HSE06 gives the point defect Hg_Ga in CuGaSnSe4 (#82) (substituted fraction x = 1/5) a computed widest gap near the Fermi level of 1.439 eV and a computed gap between filled and empty levels of 0.000 eV. Measurements on undoped CuGaSnSe4 (tetragonal) find a band gap of 1.42 eV.

LDA predicts that Mg5Ni (#123) (remark: doubtful: it includes the strain energy of another functional's geometry) has a formation energy of -0.03 eV per atom.

PBEsol gives NaZnSb (sodium zinc antimonide) (#129) (with -1.5% equibiaxial strain applied parallel to (001)) a lattice constant a of 4.331 Å and a lattice constant c of 7.481 Å. As measured, unstrained NaZnSb (tetragonal PbClF (Cu2Sb) type, P4/nmm) has a = 4.42, c = 7.478 Å (single crystal, 173 K, single-crystal X-ray diffraction).

r²SCAN-L gives ZrTe (P-6m2) a density of states within about 0.4 eV of the Fermi level of 0.270 states/eV per atom.

r2SCAN predicts that Pd5HgAs (#123) has a density of states within about 0.4 eV of the Fermi level of 0.396 states/eV per atom.

vdW-DF3-opt2 predicts that the point defect Hf_Te in alpha-tellurium dioxide (substituted fraction x = 1/8) (remark: doubtful: it includes the strain energy of another functional's geometry) has a substitution energy of -7.34 eV.

r2SCAN gives the (110) surface plane of Y4AuAl3 (#123) (5.0 Å slab) a computed band gap of 0.00 eV.

HSEsol predicts that fluorite-type cobalt disilicide (#225) has a volume of 12.2 Å³ per atom. In experiments on it, the volume is 12.87 Å³/atom (diffraction).

r2SCAN predicts that the point defect V_N^0 (site 1 of 2) in Hf4CN3 (#123) (vs. pure elements, 32 atoms/cell) (remark: doubtful) has a formation energy of 3.58 eV.

PBEsol predicts that the (111) surface plane of Ni2As (#225) (15.6 Å slab) has a density of states within about 0.2 eV of the Fermi level of 0.835 states/eV per atom.

LDA gives the (0001) surface of Sc3Rh2 (P-3m1) (11.0 Å film) (remark: doubtful: it includes the strain energy of another functional's geometry) a surface energy of 1.13 J/m².

TM predicts that the (10-10) surface plane of Hf6AlAs2 (#189) (6.3 Å slab) has a density of states within about 0.2 eV of the Fermi level of 1.171 states/eV per atom.

MVS gives CoSn2 (cobalt distannide) (#140) a density of states within about 0.4 eV of the Fermi level of 0.493 states/eV per atom.

PBEsol predicts that the (001) surface plane of TiPd2 (#139) (4.3 Å slab) has a density of states within about 0.2 eV of the Fermi level of 1.046 states/eV per atom.

SevenNet-0 (machine-learned potential) predicts that YTaN2O (#26) has a lowest optical phonon at the zone centre (negative if imaginary) of 73.93 cm⁻¹.

r2SCAN gives a (100) film of NbPt3 (about 9 Å thick, with Pd for the outermost Pt) a density of states within about 0.2 eV of the Fermi level of 0.723 states/eV per atom.

PBEsol predicts that the point defect Al_Zn^0 in Ba4ZnAl (#123) (24 atoms per supercell) has a density of states within about 0.4 eV of the Fermi level of 0.920 states/eV per atom.

rVV10 predicts that Ga2SeS (#8) has a computed widest gap near the Fermi level of 0.706 eV and a computed gap between filled and empty levels of 0.706 eV.

LDA gives a neutral O interstitial in Ca2Pt3Zn (R-3m) (24-atom cell) a density of states within about 0.4 eV of the Fermi level of 0.356 states/eV per atom.

PBEsol gives the (110) surface plane of TiV5 (#12) (7.3 Å slab) a density of states within about 0.2 eV of the Fermi level of 1.310 states/eV per atom.

PBEsol predicts that Ba2AgB2O6 (#12) has a density of states within about 0.4 eV of the Fermi level of 0.113 states/eV per atom.

HISS predicts that Hg3S2Se (#9) has a computed smallest direct gap of 0.537 eV.

r2SCAN predicts that LiLa2O3H (#71) has a formation energy of -2.79 eV per atom.

LDA gives the (110) surface plane of Bi2Ti2O7 (bismuth pyrotitanate) (#12) (5.6 Å slab) an ionization energy of 7.02 eV.

SOGGA gives a neutral Au interstitial in Au6Ag5Cu (Immm) (36-atom cell, from the pure elements) (remark: doubtful: it includes the strain energy of another functional's geometry) a formation energy of 1.64 eV.

HSE06 gives the (10-10) surface plane of Mn2ZnC (#194) (7.3 Å slab) a magnetic moment of 1.66 μB per atom.

r2SCAN predicts that the (10-10) surface of HfZr2 (P6/mmm) (17.1 Å film) has a density of states within about 0.2 eV of the Fermi level of 0.897 states/eV per atom.

r²SCAN+rVV10 predicts that CaWO4 (calcium tungstate) (#88) has a computed widest gap near the Fermi level of 4.722 eV and a computed gap between filled and empty levels of 4.722 eV.

r2SCAN gives the (11-20) surface plane of CaTaN2 (#166) (9.4 Å slab) a work function of 2.34 eV.

HSE06 predicts that a neutral Si-on-Te antisite in a sheet of Si2Te3 (30-atom cell) has a work function of 4.73 eV.

HSE06 gives Cs3K3TeS2Se3 (#146) a volume of 41.0 Å³ per atom.

vdW-DF3-opt1 gives YRuP (#189) a density of states within about 0.4 eV of the Fermi level of 0.349 states/eV per atom.